First-principles data

PBEsol run on monoclinic LiYO2, [010] axis strained by -3.6%, remaining dimensions unchanged finished: mean electron mass = 0.49 m_e
MACE-MPA-0 (machine-learned potential) run on C2 V1 W1 [Pmm2, orthorhombic] (remark: without LO-TO splitting) finished: top optical phonon = 606 cm-1
HSE06@PBE run on Al1 Ga1 O3 [R3c, rhombohedral], -1% biaxial strain parallel to (11-20) finished: calculated band gap = 5.8 eV; vs measured: Al1 Ga1 O3 (alloy, R-3c): band gap 6.45 eV (film, XPS energy-loss onset)
PBE run on YReRu2Si2 [Cmmm], +2% uniaxial strain along [100], other dimensions held (remark: doubtful) finished: density of states within about 0.2 eV of the Fermi level = 0.821 states/eV per atom
PBE+D3(BJ) run on Hf1 S1 Se1 [P-3m1, trigonal], P-3m1 ordering, 38% unlike pairs finished: energy relative to the P3m1 order with 25% unlike pairs = 0.275 meV/atom
PBEsol run on Bi2S3 (bismuth sulfide), freestanding sheet finished: lowest optical phonon at the zone centre (negative if imaginary) = 42.40 cm⁻¹
r2SCAN run on rock-salt TaC [Fm-3m] (remark: without LO-TO splitting) finished: top optical phonon = 536 cm-1
HSE06@PBE run on Mg1 O4 Sn3 [P4mm, tetragonal] finished: calculated band gap = 1.7 eV
PBEsol run on Al1 B1 N2 [P3m1, trigonal], -2% biaxial strain parallel to (0001) finished: lattice constant a = 2.785 Å, lattice constant c = 9.410 Å, density = 3.458 g/cm³, mean distance to the nearest neighbour = 1.648 Å, shortest distance from N to its first shell of neighbours = 1.518 Å, longest distance from N to its first shell of neighbours = 1.892 Å
PET-OMat-S (machine-learned potential) run on Ti4Ni7Ge6 [Im-3m] finished: energy of formation = -0.5 eV/atom
PET-OMat-S (machine-learned potential) run on SnGeO4 [Cmmm], +1.2% uniaxial strain along [010] (remark: without LO-TO splitting) finished: top optical phonon = 724 cm-1
PBE run on rutile-type tungsten dioxide finished: volume = 11 Å³/atom; vs measured: WO2 (P21/c): volume 11.09 Å³/atom (diffraction)
PBE run on AgInSeTe [I212121], -1.6% biaxial strain in the (001) plane finished: longest distance from Te to its first shell of neighbours = 2.825 Å, strain normal to the (001) plane = 2.233 %
PBEsol run on B2 CuZr finished: density of states within about 0.2 eV of the Fermi level = 1.351 states/eV per atom, mean Fermi velocity = 3.065 10⁵ m/s, largest spin moment on one atom = 0.000 μB
PBEsol run on ordered Sn0.75Ge0.25Se [I4/mmm, tetragonal] (remark: doubtful: the cells may differ in a second way, such as a distortion that only some of them made, so their differences needn't come from the stated change) finished: energy relative to the P4/mmm order = -1.116 meV/atom
PET-OMat-S (machine-learned potential) run on SiGe [P63mc], -3% biaxial strain in the (0001) plane (remark: without LO-TO splitting) finished: top optical phonon = 503 cm-1; vs measured: Si0.5Ge0.5 (diamond-type random alloy, Fd-3m): highest zone-centre phonon 490 cm⁻¹ (film, 300 K, Raman scattering)
HSE06@PBE run on Al2O3 [R-3c], on the lattice of Ga2O3 finished: calculated band gap = 5.8 eV; vs measured: unstrained Al2O3 (α (sapphire), R-3c): band gap 8.8 eV
LDA run on 4H-silicon carbide, P63mc symmetry prior to optimization (remark: doubtful: it includes the strain energy of another functional's geometry) finished: energy relative to the P3m1 structure = -0.14 meV/atom
r²SCAN0 run on ordered Sc0.5In0.5N [R-3m, rhombohedral] finished: calculated smallest direct gap = 5.082 eV
r2SCAN run on cubic lithium iodide finished: energy of formation = -1.5 eV/atom; vs measured: formation enthalpy -270.3 kJ/mol (cubic, 298 K)
LDA run on N2 P2 Ti3 [P2_1/m, monoclinic] finished: density of states within about 0.4 eV of the Fermi level = 0.210 states/eV per atom
PBEsol run on Fe2 Mo1 [P6_3/mmc, hexagonal], +1% axial strain in the [11-20] direction (remark: doubtful) finished: density of states within about 0.4 eV of the Fermi level = 1.233 states/eV per atom, spin polarisation near the Fermi level = 8.99 %, largest spin moment on one atom = 1.188 μB
PBE run on Fe1 O3 Ti1 [R3m, rhombohedral] finished: volume = 14 Å³/atom; vs measured: Fe1 O3 Ti1 (R-3): volume 10.53 Å³/atom (diffraction)
LDA run on Cd3 Pd1 [Pm-3m, cubic] finished: energy of formation = -0.2 eV/atom
rSCAN run on Al2 Ba1 O6 Sn1 [P4/mmm, tetragonal] finished: density of states within about 0.2 eV of the Fermi level = 0.190 states/eV per atom
PBE run on HfWC2 [P4/mmm], on the lattice of HfTiC2 finished: elastic Debye temperature = 545.3 K
PBE0 run on Ba1 O6 Sc2 Ti1 [R32, rhombohedral] finished: calculated band gap = 4.0 eV
PBE+U run on Eu2IrRhGe2 [Pmc21] finished: volume = 21 Å³/atom
PBE run on AgCl (silver chloride) [P6_3mc, hexagonal] (remark: doubtful) finished: static permittivity = 7; vs measured: AgCl (Fm-3m): static permittivity 12.3 (at 2 MHz)
PBE+D3(BJ) run on S1 Se1 Zr1 [P3m1, trigonal] finished: calculated band gap = 0.2 eV; vs measured: S1 Se1 Zr1 (P-3m1): band gap 1.46 eV (single crystal, n-type, approximate)
HSEsol run on I1 Li1 Ni1 O6 [P312, trigonal] finished: calculated band gap = 2.8 eV
PBE run on ordered SnS0.4Se0.2Te0.4 [I4mm, tetragonal], 1.5 GPa finished: lattice constant a = 4.293 Å, lattice constant c = 31.04 Å, density = 5.759 g/cm³, mean distance to the nearest neighbour = 2.832 Å, shortest distance from Te to its first shell of neighbours = 3.008 Å, longest distance from Te to its first shell of neighbours = 3.386 Å